| compound | space group | system | functional | result | experiment |
|---|---|---|---|---|---|
| tetragonal ordered Ga0.6Al0.4Sb | I-4m2, no. 119 | - | PBE | lattice constant a 4.407 Å; lattice constant c 31.01 Å; density 4.809 g/cm³; mean distance to the nearest neighbour 2.694 Å; shortest distance between two atoms 2.691 Å | - |
| Na3Bi | - | (110) film, about 13 Å thick | PBEsol | lattice constant a 5.375 Å; lattice constant b 7.602 Å; mean distance to the nearest neighbour 3.202 Å; height between the outermost atoms 11.31 Å | - |
| rhombohedral ordered Hf0.5Zr0.5Se2 | R-3m, no. 166 | - | PBE | lattice constant a 5.013 Å; lattice constant c 18.38 Å; density 7.291 g/cm³; mean distance to the nearest neighbour 2.687 Å; shortest distance between two atoms 2.664 Å | - |
| tetragonal ordered Hf0.5Zr0.25Ti0.25O2 | P-42m, no. 111 | - | PBE | lattice constant a 5.095 Å; lattice constant c 5.090 Å | - |
| FeSi-type cobalt monosilicide | - | Zn atom occupying a Si lattice site, 1 in every 16 substituted | PBE | lattice constant a 4.454 Å; mean distance from the doped site to its 13 nearest neighbours 2.585 Å; change in volume per atom 0.874 % | - |
| monoclinic YCI | C2/m, no. 12 | - | PBE+D3(BJ) | lattice constant a 7.201 Å; lattice constant b 3.857 Å; lattice constant c 10.38 Å; density 5.257 g/cm³; mean distance to the nearest neighbour 2.246 Å; β of the conventional cell 93.81 ° | a = 7.217, b = 3.881, c = 10.435 Å (layered monoclinic C2/m, 300 K, x-ray powder diffraction, on the paper's own axes) |
| WSe2 (tungsten diselenide) | - | P atom occupying a Se lattice site in a sheet, 1 in every 24 substituted | PBEsol | lattice constant a 3.267 Å; height between the outermost atoms 3.429 Å; mean distance from the doped site to its 3 nearest neighbours 2.442 Å; change in area per atom -0.329 % | - |
| tetragonal HfGeSi4N8 | I-4, no. 82 | - | PBEsol | lattice constant a 6.738 Å; lattice constant c 6.600 Å | - |
| orthorhombic ordered InP0.25As0.75 | Pmm2, no. 25 | S atom occupying an As lattice site (site 1 of 2), 1 in every 12 substituted | PBEsol | lattice constant a 4.273 Å; lattice constant b 8.549 Å; lattice constant c 6.050 Å; mean distance from the doped site to its 4 nearest neighbours 2.646 Å; change in volume per atom 0.469 % | - |
| cubic ordered In0.75Ga0.25Sb | P-43m, no. 215 | - | PBE | lattice constant a 6.533 Å | - |
| orthorhombic ordered GaAs0.5Sb0.5 | Pmm2, no. 25 | - | PBEsol | lattice constant a 4.171 Å; lattice constant b 4.171 Å; lattice constant c 17.61 Å | - |
| Ta2O5 | Cmmm | - | PBEsol | lattice constant a 3.840 Å; lattice constant b 13.01 Å; lattice constant c 3.860 Å; density 7.613 g/cm³; mean distance to the nearest neighbour 1.933 Å; shortest distance between two atoms 1.900 Å | Ta2O5 (phase not stated): density 8.2 g/cm³ (printed as specific gravity) |
| AlTe (aluminum monotelluride) | - | two-dimensional crystal | r2SCAN | lattice constant a 4.084 Å; lattice constant b 10.20 Å; mean distance to the nearest neighbour 2.615 Å; height between the outermost atoms 3.579 Å; mean distance from Al to its 4 nearest neighbours 2.655 Å | - |
| trigonal WTaS3Se | P3m1, no. 156 | - | r2SCAN+D3(BJ) | lattice constant a 3.279 Å; lattice constant c 12.44 Å | - |
| BAlSbAs | P1 | - | PBEsol | lattice constant a 7.366 Å; lattice constant b 7.519 Å; lattice constant c 7.710 Å | - |
| monoclinic SnCuO2 | Pm, no. 6 | - | PBE | lattice constant a 4.598 Å; lattice constant b 3.353 Å; lattice constant c 10.71 Å | - |
| PdNi3 | P21/m | - | PBEsol | lattice constant a 5.079 Å; lattice constant b 3.586 Å; lattice constant c 5.639 Å; density 10.17 g/cm³; mean distance to the nearest neighbour 2.454 Å; β of the conventional cell 116.1 ° | - |
| rhombohedral ordered Sn0.4Si0.6 | R3m, no. 160 | - | PBEsol | lattice constant a 4.162 Å; lattice constant c 50.95 Å | - |
| CrB-type niobium monoboride | Cmcm, no. 63 | C atom occupying a B lattice site, 1 in every 14 substituted | PBEsol | lattice constant a 3.276 Å; lattice constant b 8.665 Å; lattice constant c 3.142 Å; mean distance from the doped site to its 2 nearest neighbours 1.859 Å; change in volume per atom -0.661 % | - |
| triclinic ordered GaSe0.625S0.375 | P1, no. 1 | Cl atom occupying a S lattice site (site 2 of 3), 1 in every 6 substituted | PBE+D3(BJ) | lattice constant a 3.740 Å; lattice constant b 6.453 Å; lattice constant c 16.22 Å; mean distance from the doped site to its 3 nearest neighbours 2.596 Å; change in volume per atom 0.974 % | - |
| rhombohedral ordered Sc0.75In0.25N | R-3m, no. 166 | Pb atom occupying an In lattice site, 1 in every 4 substituted | PBEsol | lattice constant a 3.210 Å; lattice constant c 31.28 Å; mean distance from the doped site to its 6 nearest neighbours 2.317 Å; change in volume per atom 0.803 % | - |
| monoclinic InAl2N3 | Cm, no. 8 | - | r2SCAN | lattice constant a 12.00 Å; lattice constant b 3.233 Å; lattice constant c 7.715 Å | - |
| orthorhombic ZrS2 (zirconium disulfide) | Pca21, no. 29 | - | PBEsol | lattice constant a 6.376 Å; lattice constant b 6.014 Å; lattice constant c 6.084 Å; density 4.423 g/cm³; mean distance to the nearest neighbour 2.514 Å; mean distance from Zr to its 7 nearest neighbours 2.604 Å | ZrS2 (hexagonal, P-3m1): density 3.87 g/cm³ |
| trigonal ordered CuGa0.5Al0.5O2 | P-3m1, no. 164 | Ge atom occupying an Al lattice site, 1 in every 4 substituted | PBEsol | lattice constant a 2.933 Å; lattice constant c 11.46 Å; mean distance from the doped site to its 6 nearest neighbours 1.988 Å; change in volume per atom 2.363 % | - |